First-principles data

In the lab, InI (Cmcm) shows an electronic permittivity of 7.7. According to r2SCAN, InI (Cmcm) has a high-frequency dielectric constant of 9.10.
According to r2SCAN, Cs6W2MoO12 (C2/m) has a high-frequency dielectric constant of 2.68, a min. optical phonon freq. (Γ point) of 33 1/cm and a top of the phonon spectrum at Γ with the LO–TO correction applied of 933 1/cm.
According to PBEsol, Reuss's bound at 300 K, alpha-LiAlO2 (R-3m) has a PBEsol-calculated K_Reuss at 300 K of 132 GPa.
According to HSE06, InNbOF4 (P2_1/c) has a calculated band gap of 3.0 eV.
Experimentally, Zn2In2S5 (R3m) has a volume of 22.00 Å³/atom (diffraction). According to r²SCAN+rVV10, Zn2In2S5 (R3m) has a volume of 22 Å³ per atom.
According to r2SCAN, K2CuVS4 (Fddd) has an E_f of -1.2 eV per atom.
According to phonons alone in r²SCAN, at 300 K, BaCo2In6Ga3 (P6/mmm) has a r2SCAN electron mean free path at 300 K of 19.4 nm.
According to r²SCAN+rVV10, K6HgSe4 (P6_3mc) has a magnetic moment of 0.0 μ_B/atom.
At the PBEsol, harmonic level, Tm4RhHg3 (P4/mmm) (element: Rh) shows a lowest zone-centre optic phonon wavenumber calculated with PBEsol (negative when imaginary) of -17 1/cm, a PBEsol maximum zone-center phonon frequency without the nonanalytic term of 131 1/cm, a minimum phonon wavenumber over wave vectors that double the unit cell (DFT-PBEsol, negative when imaginary) of -24 1/cm, a GGA-PBEsol frequency of the leading phonon instability (negative, 0 if absent) of -24 1/cm and an upper edge of the PBEsol phonon spectrum of 139 1/cm.
At the vdW-DF-cx level, Ca5Ge5H2Br14 (P3m1) shows a volume of 29 Å³ per atom.
At the HSE06 level, InGa2AsP2 (Imm2) shows a calculated band gap of 1.6 eV.
At the derived from perturbation theory for the dielectric response (r²SCAN) level, NaScTe2 (R-3m) shows a largest principal refractive index of 3.01 and a maximum principal value of the scandium Born effective charge tensor of 4.52 e.
According to r2SCAN, Tl4BSe3Br (R3m) has an E_f of -0.5 eV per atom.
According to PBEsol, YTh3 (P-6m2) has an E_f of 0.0 eV per atom.
According to r²SCAN+U, Ni2MnGeO6 (R3) has an E_f of -1.7 eV per atom.
At the r²SCAN+rVV10 level, Li3TlCl2 (P-3m1) shows a calculated band gap of 0.0 eV.
According to a calculation of effective masses (r²SCAN on HSE06's structure, without spin-orbit coupling), cubic LaGaO3 has a m_h* along the lightest direction of 1.55 m₀, a hole effective mass in the heaviest direction of 1.55 m₀, a splitting between the top two valence bands at the VBM of 0.00 eV, a minimum CB to CB+1 separation ΔE_min around the CBM of 0.00 eV and a minimum VB1–VB2 splitting over states near the VBM of 0.00 eV.
At the r²SCAN+rVV10 level, Cs2GeO3 (Cmce) shows an E_f of -1.9 eV per atom.
According to r²SCAN+U, RbLiMoO4 (P3) has an E_f of -2.2 eV per atom.
According to PBEsol with the coupling to phonons, MgTa3C4 (Pm-3m) has a Sommerfeld coefficient of 8.20 mJ/(mol K²).
At the r²SCAN+rVV10 level, Ca2ScSbO6 (Fm-3m) shows a min. optical phonon freq. (Γ point) of -228 1/cm and a top of the phonon spectrum at Γ with the LO–TO correction applied of 882 1/cm.
At the r2SCAN level, hexagonal OsB2 (wavelength: 208, thickness: 10) shows a b* value of -3, a metric chroma (C*) of 4, a solar absorption efficiency of a flat surface of 51 %, a daylight transmittance at a film thickness of 10 nm of 22 %, a photon-energy span of the hyperbolic band of 0.00 eV and a polarization-dependent reflectance difference (208 nm) of 10 points.
According to r2SCAN, CsNb2HO5 (P2) has a magnetic moment of 0.0 μ_B/atom.
According to r²SCAN, of the electrons alone, at long wavelengths, CaLuO(BO3) (P2_1/m) has a refr. index of 1.786 and a birefringence of 0.061.